First-principles data

Experimentally, CdO (rock-salt, Fm-3m) has a density of 8.15 g/cm³. At the DFT-PBEsol level, wurtzite CdO (space group P6_3mc) shows a unit-cell parameter a of 3.638 Å, a unit-cell parameter c of 5.687 Å, a calculated density of 6.543 g/cm³, a nearest-neighbor distance averaged over all atoms of 2.192 Å, a shortest center-to-vertex distance in the Cd coordination polyhedron of 2.192 Å and a maximum first-shell bond length around cadmium of 2.215 Å. At the DFT-PBEsol level, CuAl3 (space group C2/m) shows a unit-cell parameter a of 8.982 Å, a b-axis length of 2.800 Å, a unit-cell parameter c of 4.781 Å, a calculated density of 4.070 g/cm³, a nearest-neighbor distance averaged over all atoms of 2.651 Å and a lattice parameter β (conventional cell) of 101.3 degrees. Measurements on unstrained MgO (periclase, Fm-3m) find a density of 3.58 g/cm³ (298 K). At the DFT-PBEsol level, wurtzite MgO (space group P63mc) (+2.4% uniaxial strain along [0001]) shows a unit-cell parameter a of 3.278 Å, a unit-cell parameter c of 5.143 Å, a calculated density of 2.797 g/cm³, a nearest-neighbor distance averaged over all atoms of 1.978 Å, a shortest center-to-vertex distance in the Mg coordination polyhedron of 1.978 Å and a maximum first-shell bond length around magnesium of 1.997 Å. At the DFT-PBEsol level, ScSi2NbTe8 (space group Cm) (uniaxial [010] strain of -2.25%) shows a unit-cell parameter a of 15.92 Å, a b-axis length of 3.725 Å, a unit-cell parameter c of 10.73 Å, a calculated density of 6.343 g/cm³, a nearest-neighbor distance averaged over all atoms of 2.672 Å and a shortest center-to-vertex distance in the Si coordination polyhedron of 2.589 Å. According to DFT-PBEsol, SrPbTi2O6 (space group Pmm2) (biaxially strained by +0.8% in the (100) plane) has a unit-cell parameter a of 3.872 Å, a b-axis length of 7.859 Å, a unit-cell parameter c of 4.027 Å, a calculated density of 6.592 g/cm³, a nearest-neighbor distance averaged over all atoms of 2.025 Å and a shortest center-to-vertex distance in the Pb coordination polyhedron of 2.503 Å. According to DFT (r2SCAN), SrMnSbF (space group P4/nmm) (biaxially strained by -0.75% in the (001) plane) has a unit-cell parameter a of 4.293 Å, a unit-cell parameter c of 9.559 Å, a calculated density of 5.341 g/cm³, a nearest-neighbor distance averaged over all atoms of 2.626 Å, a shortest center-to-vertex distance in the Mn coordination polyhedron of 2.736 Å and a maximum first-shell bond length around manganese of 3.035 Å. As measured, GaN (P63mc) has a = 3.189, c = 5.186 Å (wurtzite, quoted experimental value) and a density of 6.1 g/cm³ (hexagonal, 293 K). According to DFT-PBE, wurtzite GaN (space group P63mc) has a unit-cell parameter a of 3.221 Å, a unit-cell parameter c of 5.247 Å, a calculated density of 5.897 g/cm³ and a nearest-neighbor distance averaged over all atoms of 1.969 Å. In experiments on unstrained SiC (27R, R3m), a = 3.08, c = 68 Å and the density is 3.21 g/cm³. According to DFT-PBE, 27R-SiC (uniaxial [1-100] strain of -0.75%) has a unit-cell parameter a of 3.078 Å, a unit-cell parameter c of 68.39 Å, a calculated density of 3.189 g/cm³, a nearest-neighbor distance averaged over all atoms of 1.887 Å, a shortest center-to-vertex distance in the C coordination polyhedron of 1.886 Å and a maximum first-shell bond length around carbon of 1.904 Å. At the DFT-PBEsol level, GeSi9 (space group Cm) (uniaxial [010] strain of +1%) shows a unit-cell parameter a of 12.78 Å, a b-axis length of 3.902 Å, a unit-cell parameter c of 9.429 Å, a calculated density of 2.647 g/cm³, a nearest-neighbor distance averaged over all atoms of 2.357 Å and a shortest center-to-vertex distance in the Ge coordination polyhedron of 2.395 Å. According to DFT (LDA), In2Al2AsSb3 (space group R3m) has a unit-cell parameter a of 4.367 Å, a unit-cell parameter c of 42.89 Å, a calculated density of 5.090 g/cm³ and a nearest-neighbor distance averaged over all atoms of 2.630 Å. At the DFT-PBE level, Zr3TaCr2 (space group Fd-3m) shows a unit-cell parameter a of 12.11 Å. According to DFT-PBE, TbCo2Ge (space group Pnma) has a unit-cell parameter a of 7.182 Å, a b-axis length of 6.428 Å and a unit-cell parameter c of 5.505 Å. According to DFT-PBE, Cs3KRb2Cl3Br3 (space group Cmm2) has a unit-cell parameter a of 5.902 Å, a b-axis length of 17.70 Å, a unit-cell parameter c of 8.382 Å, a calculated density of 3.621 g/cm³, a nearest-neighbor distance averaged over all atoms of 3.550 Å and a shortest center-to-vertex distance in the Rb coordination polyhedron of 3.504 Å. Measurements on NiGe (Pnma) find a = 5.381, b = 3.428, c = 5.811 Å (on the paper's own axes). At the DFT-PBE level, MnP-type NiGe shows a unit-cell parameter a of 5.394 Å, a b-axis length of 3.477 Å, a unit-cell parameter c of 5.840 Å, a calculated density of 7.963 g/cm³, a nearest-neighbor distance averaged over all atoms of 2.353 Å and a shortest center-to-vertex distance in the Ge coordination polyhedron of 2.353 Å. Measurements on Na2CO3 (C2/m) find a = 8.92, b = 5.245, c = 6.05 Å (single crystal, 295 K, single-crystal X-ray diffraction, on the paper's own axes). Measurements on unstrained Na2CO3 (monoclinic, C2/m) find a density of 2.532 g/cm³. At the DFT-PBEsol level, Na2CO3 (space group C2/m) (uniaxial [001] strain of +1%) shows a unit-cell parameter a of 8.832 Å, a b-axis length of 5.282 Å, a unit-cell parameter c of 6.074 Å, a calculated density of 2.548 g/cm³, a nearest-neighbor distance averaged over all atoms of 1.677 Å and a shortest center-to-vertex distance in the C coordination polyhedron of 1.296 Å. Experiment gives BiB3O6 (C2) a = 7.12, b = 4.995, c = 6.508 Å (four-circle X-ray diffraction, on the paper's own axes). According to DFT-PBEsol, alpha-BiB3O6 (space group C2) (remark: doubtful) has a unit-cell parameter a of 7.019 Å and a b-axis length of 5.211 Å.